With HSE06, we obtain for Pb4SnS3Se2 (space group Cm) a V/N of 27.5 Å³ per atom.

Calculations on LiMnCl3 (space group R-3) with LDA yield a V/N of 18.6 Å³ per atom.

Calculations on Si4SeS3 (space group C2) with rVV10 yield a V/N of 24.5 Å³ per atom.

Calculations on TiMnCoSn (space group F-43m) with r²SCAN yield a V/N of 13.7 Å³ per atom.

Calculations on ZrMoCr2C2 (space group P4mm) with PET-OMat-S (machine-learned potential) yield a V/N of 11.9 Å³ per atom.

Calculations on W2IrRh (space group I4/mmm) with r²SCAN yield a V/N of 14.8 Å³ per atom.

Experiment gives ZrAl3 (I4/mmm) a volume of 17.34 Å³/atom (diffraction). Calculations on L12 ZrAl3 (space group Pm-3m) with r²SCAN yield a V/N of 17.0 Å³ per atom.

Calculations on ZnSnSbBi (space group R3m) with MACE-MPA-0 (machine-learned potential) yield a V/N of 33.7 Å³ per atom.

With LAK, we obtain for Ca2PdPtO6 (space group P312) a V/N of 13.9 Å³ per atom.

With PET-OMat-S (machine-learned potential), we obtain for Zr7TiSi4 (space group Amm2) a V/N of 19.0 Å³ per atom.

Calculations on V4WRu (space group P4/mmm) with r²SCAN yield a V/N of 13.6 Å³ per atom.

Calculations on Ag7AuAlGeSb (space group Cm) with PET-OMAD-S (machine-learned potential) yield a V/N of 17.3 Å³ per atom.

With r²SCAN, we obtain for Ge3Se4 (space group C2/m) a V/N of 23.0 Å³ per atom.

Calculations on LiCdInSe3 (space group Cm) with HSE06 yield a V/N of 27.2 Å³ per atom.

With r²SCAN, we obtain for Ti2Ta2Zn (space group Fmmm) a V/N of 16.9 Å³ per atom.

With vdW-DF-C09, we obtain for Cs2CaZn2S4 (space group C2/m) a V/N of 25.0 Å³ per atom.

Calculations on Bi2S2Se (space group Immm) with SevenNet-0 (machine-learned potential) yield a V/N of 30.6 Å³ per atom.

With GGA-PBEsol, we obtain for Zn4SSeTe2 (space group Amm2) a V/N of 24.2 Å³ per atom.

Calculations on SrIrSiGe2 (space group Fmm2) with GGA-PBEsol yield a V/N of 19.3 Å³ per atom.

With GGA-PBEsol, we obtain for La6IrCo (space group R-3) a V/N of 32.3 Å³ per atom.

With r2SCAN+SOC, we obtain for BaAuZn2Si (space group I4mm) a V/N of 21.3 Å³ per atom.

Calculations on Rb2Li2Zn2TeS3 (space group C2) with MACE-MPA-0 (machine-learned potential) yield a V/N of 25.1 Å³ per atom.

Calculations on Ti5NbIr6 (space group Immm) with MACE-MPA-0 (machine-learned potential) yield a V/N of 15.1 Å³ per atom.

Calculations on cubic spinel ZnGa2O4 with BEEF-vdW yield a V/N of 10.9 Å³ per atom.

With WC, we obtain for HfTi2N3 (space group C2/m) a V/N of 10.2 Å³ per atom.

Calculations on YbHCl (space group P4/nmm) with GGA-PBEsol yield a V/N of 15.4 Å³ per atom.

Calculations on VMo3Ge8 (space group Immm) with PET-OMAD-S (machine-learned potential) yield a V/N of 14.7 Å³ per atom.

With r²SCAN, we obtain for FrLuS2 (space group P6_3/mmc) a V/N of 28.6 Å³ per atom.

Calculations on InGa3P2As2 (space group Cm) with GFN1-xTB (tight binding) yield a V/N of 23.6 Å³ per atom.

With GGA-PBEsol, we obtain for FeBi2HfO6 (space group P21/c) a V/N of 12.9 Å³ per atom.

Calculations on Zr3Ti3FeSe2 (space group P31m) with r2SCAN+rVV10 yield a V/N of 17.3 Å³ per atom.

In the lab, UB2 (P6/mmm) shows a volume of 11.28 Å³/atom (diffraction). Calculations on AlB2-type UB2 with r²SCAN yield a V/N of 11.0 Å³ per atom.